tetragonal CNa$_2$SeZn$_2$ (No. 99), uniaxial strain ε = -2.4% along [001]
functional: vdW-DF-cx
hole mass (harmonic mean over directions): 0.804 m_e

tetragonal O$_2$Ru (No. 141)
functional: DFT (PBEsol)
volume: 12 Å³/atom
lab value: O2Ru (P42/mnm): volume 10.46 Å³/atom (diffraction)

tetragonal O$_6$SnSr$_2$Ti (No. 123)
functional: DFT (PBEsol)
volume: 13 Å³/atom

gamma-N$_4$Si$_3$ (No. 227)
functional: PBE+D3(BJ)
mean electronic relative permittivity: 5.245
lab value: N4Si3 (amorphous): electronic permittivity 4.2

trigonal Al$_3$AsP$_2$ (No. 156)
functional: GFN1-xTB (tight binding)
shear modulus (Hill average): 34.43 GPa
Young's modulus (Hill average): 88.65 GPa
elastic constant C11: 123.4 GPa
elastic constant C12: 46.51 GPa
elastic constant C13: 38.39 GPa
elastic constant C33: 131.3 GPa

rhombohedral Ge$_7$S$_3$Se$_4$ (No. 160), R3m-type order, 14% pairs of dissimilar atoms
functional: MACE-MPA-0 (machine-learned potential)
volume: 22 Å³/atom

trigonal ordered InTe$_{0.5}$Se$_{0.25}$S$_{0.25}$ (No. 156), P3m1-type order, 0% pairs of dissimilar atoms
functional: HSE06@PBE
calculated band gap: 0.7 eV

monoclinic ordered Nb$_{0.4}$Ta$_{0.6}$C (No. 12)
functional: DFT (PBE)
formation energy: -0.6 eV/atom

3R-MoS2 (R3m), at 1 GPa
functional: PET-OMat-S+D3(BJ) (machine-learned potential)
remark: without LO-TO splitting
highest zone-center phonon: 453 cm-1
lab value: MoS2 (P63/mmc) at ambient pressure: highest zone-centre phonon 470 cm⁻¹ (300 K, infrared reflectivity)

orthorhombic ordered Mg$_{0.25}$Cd$_{0.25}$Zn$_{0.5}$O (No. 38)
functional: PBE+D4
calculated smallest direct gap: 0.718 eV

CaF2-type NiSi$_2$, under an applied pressure of 4 GPa
functional: DFT (PBEsol)
density of states within about 0.2 eV of the Fermi level: 0.294 states/eV per atom
mean Fermi velocity: 6.468 10⁵ m/s

CdBr2, sheet, on the lattice of CdCl2
functional: r2SCAN meta-GGA
electron effective mass: 0.38 m_e

orthorhombic Al$_7$Cu$_4$Ir (No. 47)
functional: DFT-LDA
density of states within about 0.4 eV of the Fermi level: 0.326 states/eV per atom

cubic LaO$_6$Sr$_2$Zr (No. 225)
functional: MACE-MPA-0 (machine-learned potential)
lowest optical phonon at the zone centre (negative if imaginary): -211.7 cm⁻¹

monoclinic ordered Ge$_{0.5}$Si$_{0.5}$O$_2$ (No. 12), under an applied pressure of 3 GPa
functional: MACE-MPA-0 (machine-learned potential)
volume: 9 Å³/atom

monoclinic MnO$_3$Zn$_2$ (No. 8)
functional: DFT-LDA
volume: 12 Å³/atom

β-O$_3$Sb$_2$, +1% isotropic strain within the (010) plane
functional: MACE-MPA-0 (machine-learned potential)
volume: 19 Å³/atom
lab value: unstrained O3Sb2 (Pccn): volume 16.50 Å³/atom (diffraction)

bcc Mg
functional: EAM (force field)
elastic constant C11: 35.30 GPa
elastic constant C12: 36.30 GPa
elastic constant C44: 29.79 GPa

tetragonal Br$_2$Cs$_2$F$_4$Zr (No. 123)
functional: RPBE
density of states at the Fermi level: 0.440 states/eV per atom

orthorhombic ordered Sn$_{0.5}$Ge$_{0.5}$O$_2$ (No. 65), -1% isotropic strain within the (001) plane
functional: rigid-ion Morse (force field)
remark: without LO-TO splitting
highest zone-center phonon: 941 cm-1

rhombohedral ordered Al$_{0.5}$In$_{1.5}$O$_3$ (No. 148), R3-type order, 12% pairs of dissimilar atoms
functional: DFT-LDA
energy relative to the R3 order with 50% unlike pairs: 23.56 meV/atom

cubic Cu (No. 225), under an applied pressure of 1.5 GPa
functional: DFT (PBEsol)
volume: 11 Å³/atom
lab value: Cu (Fm-3m) at ambient pressure: volume 11.49 Å³/atom (180 K, diffraction)

Mo2SeTe3 (P-6m2), P3m1 order with 15% unlike pairs
functional: rev-vdW-DF2
energy relative to the P-3m1 order with 20% unlike pairs: 1.639 meV/atom

trigonal CoIr$_2$ (No. 164), +3% isotropic strain within the (0001) plane
functional: r2SCAN meta-GGA
density of states within about 0.2 eV of the Fermi level: 1.028 states/eV per atom
mean Fermi velocity: 4.565 10⁵ m/s
spin polarisation near the Fermi level: -22.04 %
largest spin moment on one atom: 1.868 μB